Computed values

## ReZnPb₂O₆ (space group I4/m)
OFR2 results
density of states within about 0.2 eV of the Fermi level: 0.347 states/eV per atom
spin polarisation near the Fermi level: 71.02 %
largest spin moment on one atom: 0.758 μB

## HgPb₃Se₄ (space group P1)
GFN1-xTB (tight binding) results
remark: doubtful; without LO-TO splitting
highest zone-center phonon: 191 cm-1

## Ge₃Si₅ (space group Fmm2)
PBEsol results
formation energy: 0.0 eV/atom

## wolframite-type MoMgO₄ (space group P2/c)
MN12-SX results
computed smallest direct gap: 4.231 eV
measured: MoMgO4 (C2/m): optical gap 4.97 eV (the energy at which the edge's Urbach tails converge, from 100 to 500 K, by optical absorption, on a single crystal)

## YCoGa5 (space group P4/mmm), +0.75% biaxial strain in the (001) plane
r2SCAN results
volume: 17 Å³/atom

## Pt₂Zr₃Si₄ (space group C2/m), (010) biaxial strain, ε = +1.5%
PBEsol results
volume: 17 Å³/atom

## Ag₂YAl (space group Fm-3m)
OFR2 results
density of states within about 0.2 eV of the Fermi level: 0.363 states/eV per atom
mean Fermi velocity: 6.901 10⁵ m/s

## AlLuB₂O₆ (space group R-3), (0001) biaxial strain, ε = +0.8%
HSE06+BSE results
remark: doubtful
binding energy of the lowest direct exciton: 2.413 eV
energy of the lowest bright exciton: 5.582 eV
onset of strong absorption (10 per μm): 6.160 eV
reflectance at 589 nm: 9.269 %
refractive index at 589 nm: 1.875

## TlSrO₆I (space group P312)
PBEsol results
formation energy: -1.2 eV/atom

## Sr2SeI2 (space group P-3m1)
r²SCAN+D3(BJ) results
formation energy: -2.3 eV/atom

## AlNi₅ (space group Pmmn)
WC results
density of states within about 0.4 eV of the Fermi level: 1.411 states/eV per atom
spin polarisation near the Fermi level: -15.93 %
largest spin moment on one atom: 0.185 μB

## Au₃V (space group P6₃/mmc)
PBEsol results
remark: not the ground state
elastic constant C13: 126.7 GPa
elastic constant C33: 248.5 GPa
elastic constant C44: 44.34 GPa
largest spin moment on one atom: 2.168 μB
Poisson's ratio (Hill average): 0.391
longitudinal speed of sound in a polycrystal: 3.642 km/s

## ZrTiFe2Ir2Ga2 (space group P-4m2), P-4m2 order with 100% unlike pairs
PBEsol results
volume: 14 Å³/atom

## Au₂Sr (space group P6/mmm)
vdW-DF results
elastic constant C13: 32.61 GPa
elastic constant C33: 51.16 GPa
elastic constant C44: 18.98 GPa
Poisson's ratio (Hill average): 0.365
longitudinal speed of sound in a polycrystal: 2.706 km/s
transverse speed of sound in a polycrystal: 1.248 km/s

## W₄MoTa (space group C2/m)
PBEsol results
volume: 16 Å³/atom

## Sn₄Si₉C (space group Cm), -0.8% uniaxial deformation along [001]
HSE06 results
energy relative to the unstrained cell: 0.732 meV/atom
uniaxial stress, positive in tension: -1.325 GPa